orthorhombic InGaAlAsSb$_{2}$ (#21); MACE-MPA-0 (machine-learned potential); volume 23.9 Å³/atom
monoclinic AlIn$_{2}$Ga$_{9}$N$_{12}$ (aluminum indium gallium nitride) (#8); PBEsol; volume 11.9 Å³/atom
VNbSe4 (P21/c); PBEsol; lattice constant a 6.500 Å; lattice constant b 6.372 Å; lattice constant c 6.500 Å; density 6.396 g/cm³; mean distance to the nearest neighbour 2.487 Å; β of the conventional cell 117.5 °
niggliite (PtSn), (10$\bar{1}$0) face, 7.1 Å slab; r2SCAN; surface energy 1.02 J/m2
CoCu intermetallic, (11$\bar{2}$0) slab, around 7 angstroms thick, outermost cobalt swapped out for ruthenium; PBEsol; spin polarisation near the Fermi level -40.17 %; largest spin moment on one atom 1.803 μB
monoclinic MgSn$_{2}$GeO$_{4}$ (#6), neutral oxygen vacancy (next to 1 Ge, 2 Mg and 1 Sn), simulation box of 32 atoms; rVV10; mean outward shift of the defect site's first shell of neighbours 0.056 Å; largest shift of a host atom 0.228 Å
rhombohedral KInS$_{2}$ (potassium indium sulfide) (#166); PBEsol; computed band gap 1.94 eV
orthorhombic ScInN$_{2}$ (scandium indium nitride) (#59); LDA; mean electron mass 0.72 m_e
Pb4SSeTe2 (No. 69); LAK; computed widest gap near the Fermi level 0.916 eV; computed gap between filled and empty levels 0.916 eV
tetragonal Pb$_{2}$AlTaO$_{6}$ (lead aluminum tantalum oxide) (#123), nitrogen incorporated on the oxygen sublattice (next to 1 Al and 1 Ta), on 1 of 18 sublattice sites; SevenNet-l3i5 (machine-learned potential); substitution energy 4.49 eV
tetragonal Hf$_{2}$Ti$_{2}$VN$_{5}$ (hafnium titanium vanadium nitride) (#107); LAK (remark: doubtful: it includes the strain energy of another functional's geometry); energy of formation -1.65 eV/atom
monoclinic RuCoAl$_{2}$ intermetallic (#4); LDA; shortest distance between two atoms 2.350 Å
Al2NP (R3m), (11-20) surface, 5.2 Å film; PBEsol; ionization energy 5.22 eV
rhombohedral LiGdSe$_{2}$ (lithium gadolinium selenide) (#166), (11$\bar{2}$0) face, 4.1 Å slab; PET-OMat-S+D3(BJ) (machine-learned potential); surface energy 0.83 J/m2
GaAlN2 (P3m1), neutral N vacancy (next to 1 Al and 3 Ga), under +0.5% of biaxial strain in the (0001) plane, 36-atom cell; PBEsol; mean outward shift of the defect site's first shell of neighbours -0.064 Å; largest shift of a host atom 0.093 Å
monoclinic Sr$_{2}$MgB$_{2}$O$_{6}$ (#12); PET-MAD-S 1.6 (machine-learned potential); volume 11.3 Å³/atom; vs measured: volume 11.35 Å³/atom (113 K, diffraction)